crystal & symmetry & case & functional & calculated smallest direct gap [eV] & experiment \\
\hline
orthorhombic Ta$_2$O$_5$ & Cmmm & (010) facet, 6.6 Å thick film & PBE+rVV10L & 2.925 & bulk Ta2O5 (Amm2): band gap = 4.0 eV (powder, diffuse reflectance) \\
monoclinic GaAlO$_3$ & C2/m & - & PBE & 3.284 & GaAlO3 (alloy, R-3c): band gap = 6.45 eV (film, XPS energy-loss onset) \\